First-principles data

| Crystal | Symmetry | System | experimental value | Theory | Remark | Result |
|---|---|---|---|---|---|---|
| WSe$_2$ | P$\bar{6}$m2 | point defect V$_\text{W}^{0}$ (site 2 of 3), in the selenium-rich limit, using a cell of 36 atoms | - | MACE-MPA-0 (machine-learned potential) | doubtful: it includes the strain energy of another functional's geometry | defect formation enthalpy ΔH$_f$ 1.35 eV |
| La$_3$B$_2$N$_4$ | Immm | (100) facet, d$_{slab}$ = 5.4 Å | - | r2SCAN+SOC | doubtful: the cells may differ in a second way, such as a distortion that only some of them made, so their differences needn't come from the stated change | electron work function 3.09 eV |
| La$_4$InGa$_3$O$_{12}$ | P$\bar{1}$ | - | - | TM | - | computed E$_g$ 3.61 eV |
| CuH$_3$NCl | I2$_1$3 | point defect V$_\text{H}^{0}$, relative to the pure elements, supercell of 48 atoms | - | PET-OMat-S (machine-learned potential) | - | defect formation enthalpy ΔH$_f$ 1.67 eV |
| Zr$_3$MoRu$_2$Si$_3$ | Amm2 | (010) facet, d$_{slab}$ = 17.7 Å | - | DFT (LDA) | - | computed E$_g$ 0.00 eV |
| RhNi$_2$Te$_6$ | P$\bar{3}$1m | (11$\bar{2}$0) facet, d$_{slab}$ = 13.4 Å | - | optPBE-vdW | - | electron work function 5.05 eV |
| Ru$_2$RhCo$_5$ | P3m1 | point defect Ni$_\text{Co}$ (next to 12 Co), 20% Ni-doped | - | HISS | - | mean density of states in a window of roughly ±0.4 eV centred on E$_F$ 0.371 states/eV per atom; spin polarization ratio near the Fermi energy -29.59 %; total spin magnetic moment of the cell 12.6 μB; maximum spin magnetic moment on a single atom 2.316 μB |
| Sr5Ag3 | Fmmm | La substituting for Sr (4-fold site), 1 in 20 | - | r2SCAN+SOC | - | mean density of states in a window of roughly ±0.4 eV centred on E$_F$ 0.728 states/eV per atom |
| WMo$_3$ | P2/m | - | - | DFT-r2SCAN | - | length of lattice vector a 2.734 Å; unit-cell parameter b 4.459 Å; cell length c 5.233 Å |
| SrBeSbH | P3m1 | - | - | DFT-HSE06 | - | computed max. energy gap near E$_F$ 1.962 eV; computed energy of the lowest unoccupied state relative to the highest occupied state 1.962 eV |
| TiTaMoAl | P4mm | (110) surface, 4.6 Å film | - | GAM | - | electron work function 4.76 eV |
| CoPtZn$_2$ | Fm$\bar{3}$m | - | - | PET-OMat-S (machine-learned potential) | - | K$_0$ 166 GPa |
| MgH$_4$O$_2$I$_2$ | C2/m | point defect Te$_\text{I}$, substituted fraction x = 1/6 | - | DFT (LDA) | doubtful: it includes the strain energy of another functional's geometry | energy of substitution 2.81 eV |
| MoAl$_5$ | P6$_3$22 | point defect Mn$_\text{Al}$ (site 1 of 3), substituted fraction x = 1/30 | - | DFT-PBEsol | - | mean density of states in a window of roughly ±0.4 eV centred on E$_F$ 0.299 states/eV per atom; spin polarization ratio near the Fermi energy 12.72 %; total spin magnetic moment of the cell 4.007 μB; maximum spin magnetic moment on a single atom 3.205 μB |
| Cd$_2$ZnS$_2$Te | P3m1 | (11$\bar{2}$0) facet, d$_{slab}$ = 8.3 Å | - | DFT (LDA) | doubtful: it includes the strain energy of another functional's geometry | γ$_{surf}$ 0.37 J/m2 |
| Mg$_2$AgInS$_4$ | Fmm2 | - | - | evGW0@r2SCAN | - | median optical transition energy E$_{med}$ 7.859 eV |
| Pt | I4/mmm | (110) facet, d$_{slab}$ = 7.1 Å | Pt (Fm-3m): work function = 5.4 eV ((110) face) | DFT (LDA) | - | electron work function 6.06 eV |
| Ca$_5$P$_3$H | P6$_3$/mcm | point defect V$_\text{Ca}^{0}$ (5-fold site), relative to the pure elements, supercell of 36 atoms | - | PET-OMat-S (machine-learned potential) | - | defect formation enthalpy ΔH$_f$ 3.13 eV |
| Sr$_8$Si$_3$GeO$_{16}$ | P1 | - | - | MS0 | doubtful: it includes the strain energy of another functional's geometry | formation energy -3.08 eV atom⁻¹ |
| BaIrO$_3$ | P6$_3$mc | (10$\bar{1}$0) facet, d$_{slab}$ = 9.9 Å | bulk BaIrO3 (9R, C2/m): optical gap = 0.15 eV (single crystal, approximate, gap opening below the 180 K magnetic transition) | DFT-HSE06 | - | computed E$_g$ 0.00 eV |
| CdHgS$_2$ | - | (100) thin film, thickness ≈ 10 Å, indexed as {110} in the underlying cubic cell, Se substituted for the outermost S | - | DFT (LDA) | - | computed direct band gap 0.775 eV |
| SrHSBr | P63mc | (11-20) surface, 7.0 Å film | - | DFT-HSE06 | - | computed direct band gap 4.287 eV |
| NiIn$_3$ | P4$_2$/mnm | (100) facet, d$_{slab}$ = 16.9 Å | - | DFT-PBEsol | - | computed E$_g$ 0.00 eV |
| NaLiBe$_2$As$_2$ | P$\bar{3}$m1 | - | - | TASK | doubtful | m$_e$* 0.67 m_0 |